Comparing methods with experiment: lattice constant c

TaNi6Al (P63/mmc): calculated: PBE 8.296 Å | lab: 8.329 Å (hexagonal D0_24, polycrystal, phase within multiphase Ni-Al-Ta alloy, composition near nominal, X-ray diffraction)
3R-AgNiO2 (R-3m): calculated: PBEsol 18.24 Å; PBE 18.49 Å | lab: 18.37 Å (diffraction)
BaIr2P2 (I4/mmm): calculated: PBEsol 12.51 Å; r2SCAN 12.76 Å | lab: 12.559 Å (ThCr2Si2-type tetragonal, single crystal, single-crystal X-ray diffraction); 12.572 Å (ThCr2Si2-type tetragonal, ceramic, 300 K, powder XRD)
EuIn2Ir4Ge4 (I-42m): calculated: PBEsol 8.702 Å; PBE+U 8.813 Å | lab: 8.715 Å
EuCuSb (P63/mmc): calculated: PBEsol 8.211 Å | lab: 8.546 Å (hexagonal ABC-type layered, single crystal, 300 K, single-crystal X-ray diffraction)
stannite Cu2FeSnS4: calculated: PBE 10.73 Å | lab: 10.747 Å (stannite); 10.75 Å (tI16 sphalerite superstructure); 10.74 Å (stannite); 10.725 Å (stannite, 300 K)
K6InTe4Cl (P63mc): calculated: r2SCAN 8.079 Å | lab: 8.013 Å (298 K, diffraction)
YbC6 (P63/mmc): calculated: PBEsol 8.722 Å | lab: 9.207 Å (powder X-ray diffraction); 9.14 Å (stage-1 graphite intercalation compound, A-alpha-A-beta stacking); 9.147 Å (first-stage graphite intercalation compound, X-ray diffraction)
Th3N4 (R-3m): calculated: LDA 26.65 Å; r2SCAN 27.47 Å; PBEsol 26.92 Å; r2SCAN+rVV10 27.27 Å; PBE0 27.41 Å | lab: 27.384 Å (diffraction); 27.385 Å (hR7); 27.39 Å
D88 Ti5Si3: calculated: PBE0 5.09 Å; r2SCAN 5.113 Å; HSE06 5.093 Å; MS2 5.101 Å; LDA 5.017 Å | lab: 5.162 Å (Mn5Si3 type); 5.152 Å (X-ray and neutron diffraction); 5.16 Å (D8_8, Mn5Si3 type)
RhSn2 (I4/mcm): calculated: PBEsol 5.67 Å; HSE06 5.604 Å; PBE0 5.6 Å; BLYP 5.94 Å; r2SCAN 5.712 Å | lab: 5.643 Å (CuAl2 type (C16), high-temperature modification, X-ray diffraction); 5.656 Å (diffraction); 5.655 Å (high-temperature form, CuAl2 type (C16), X-ray diffraction); 5.65 Å (CuAl2 type (C16))
Ba2PCl (R-3m): calculated: LDA 21.87 Å; r2SCAN 22.64 Å; PBEsol 22.33 Å | lab: 22.71 Å (diffraction)
dioptase (CuSiO3·H2O): calculated: r2SCAN 7.747 Å; HSE06 7.77 Å; PBE0 7.766 Å; PBE 7.849 Å; LDA 7.627 Å | lab: 7.8 Å (dioptase (phenacite type)); 7.778 Å (diffraction)
ThHg2 (P63/mmc): calculated: r2SCAN 7.599 Å | lab: 7.438 Å (CaIn2 type)
SrSn3 (R-3m): calculated: PBEsol 32.88 Å | lab: 33.01 Å (Mg3In type)
TiPo (P63/mmc): calculated: PBEsol 7.509 Å; r2SCAN 7.446 Å | lab: 6.569 Å (NiAs type, 298 K)